hexagonal Zr<sub>5</sub>Ge<sub>3</sub> (space group P6<sub>3</sub>/mcm)
functional: revPBE+D3
total magnetic moment per atom: 0.00 μB per atom

pyrite-type manganese diselenide (space group Pa-3)
functional: vdW-DF2
remark: in its own antiferromagnetic order
total magnetic moment per atom: 0.00 μB per atom
measured: MnSe2 (P-3m1): saturation moment per atom = 1.3 μB (monolayer, film, approximate, MBE-grown on GaSe-seeded GaAs)

Gd3Ga5O12 (space group Ia-3d)
functional: HSE06+D3
remark: in its own antiferromagnetic order
total magnetic moment per atom: 0.00 μB per atom

polydymite (trinickel tetrasulfide)
functional: optB88-vdW
total magnetic moment per atom: 0.00 μB per atom

columbite-(Mn) (manganese niobate)
functional: r²SCAN+U
remark: in its own antiferromagnetic order
total magnetic moment per atom: 0.00 μB per atom

KEuPSe4 (space group P21/m)
functional: optB88-vdW
total magnetic moment per atom: 0.99 μB per atom

orthorhombic YGa (space group Cmcm)
functional: HSEsol
total magnetic moment per atom: 0.08 μB per atom

frohbergite (iron ditelluride)
functional: LAK
remark: in its own antiferromagnetic order
total magnetic moment per atom: 0.00 μB per atom

orthorhombic Cr<sub>3</sub>B<sub>4</sub> (space group Immm)
functional: revPBE+D3
total magnetic moment per atom: 0.00 μB per atom

orthorhombic nickel orthovanadate (Ni<sub>3</sub>V<sub>2</sub>O<sub>8</sub>) (space group Cmce)
functional: HSE06+D3
remark: D3 may have made this false
total magnetic moment per atom: 0.15 μB per atom

spinel cadmium chromium sulfide
functional: rVV10
total magnetic moment per atom: 0.86 μB per atom
measured: saturation moment per atom = 0.8571 μB

monoclinic cerium(III) phosphate (CePO<sub>4</sub>) (space group P2<sub>1</sub>/c)
functional: HSEsol
total magnetic moment per atom: 0.17 μB per atom

half-Heusler TiCoSn
functional: AM05
total magnetic moment per atom: 0.00 μB per atom
measured: saturation moment per atom = 0.119 μB (C1_b half-Heusler)

santarosaite (copper metaborate)
functional: revPBE
remark: in its own antiferromagnetic order
total magnetic moment per atom: 0.00 μB per atom

double perovskite barium nickel tungstate
functional: BEEF-vdW
remark: in its own antiferromagnetic order
total magnetic moment per atom: 0.00 μB per atom

MnGeP2 (space group I-42d)
functional: PBE0
remark: in its own antiferromagnetic order
total magnetic moment per atom: 0.00 μB per atom

L10 iron platinum (space group P4/mmm)
functional: rVV10
total magnetic moment per atom: 1.62 μB per atom
measured: net moment = 1.7 μB/atom

spinel CuRh<sub>2</sub>S<sub>4</sub> (space group Fd-3m)
functional: HSE
total magnetic moment per atom: 0.10 μB per atom

pseudo-hollandite TlCr<sub>5</sub>Se<sub>8</sub>
functional: optB88-vdW
total magnetic moment per atom: 0.21 μB per atom

Fe3Al (space group Fm-3m)
functional: r²SCAN+D4
total magnetic moment per atom: 1.84 μB per atom
measured: saturation moment per atom = 1.3 μB

tetragonal manganese distannide (MnSn<sub>2</sub>) (space group I4/mcm)
functional: GGA-PBEsol
remark: in its own antiferromagnetic order
total magnetic moment per atom: 0.00 μB per atom

tolbachite (copper(II) chloride) (space group C2/m)
functional: MS2
remark: in its own antiferromagnetic order
total magnetic moment per atom: 0.00 μB per atom

tetragonal diiron arsenide (Fe<sub>2</sub>As) (space group P4/nmm)
functional: BLYP
remark: in its own antiferromagnetic order
total magnetic moment per atom: 0.00 μB per atom

orthorhombic BaFeF<sub>4</sub> (space group Cmc2<sub>1</sub>)
functional: HSE
remark: in its own antiferromagnetic order
total magnetic moment per atom: 0.00 μB per atom

MnSiO3 (space group P21/c)
functional: RPBE
remark: in its own antiferromagnetic order
total magnetic moment per atom: 0.00 μB per atom

hexagonal Co<sub>2</sub>Al<sub>5</sub> (space group P6<sub>3</sub>/mmc)
functional: vdW-DF-cx
total magnetic moment per atom: 0.00 μB per atom

rock-salt CrN (space group Fm-3m)
functional: revPBE+D3
remark: in its own antiferromagnetic order
total magnetic moment per atom: 0.00 μB per atom

cattierite (cobalt disulfide)
functional: PBE+U
total magnetic moment per atom: 0.33 μB per atom
measured: saturation moment per atom = 0.28 μB (pyrite)

millerite (nickel(II) sulfide)
functional: LAK
remark: in its own antiferromagnetic order
total magnetic moment per atom: 0.00 μB per atom

anti-NiAs-type chromium monohydride
functional: RPBE
total magnetic moment per atom: 0.00 μB per atom

theta-iron carbide
functional: vdW-DF-cx
total magnetic moment per atom: 1.31 μB per atom
measured: saturation moment per atom = 1.2 μB (cementite, 291 K, average per Fe atom at 18 C)

α-Ce<sub>3</sub>Al
functional: r²SCAN
remark: in its own antiferromagnetic order
total magnetic moment per atom: 0.00 μB per atom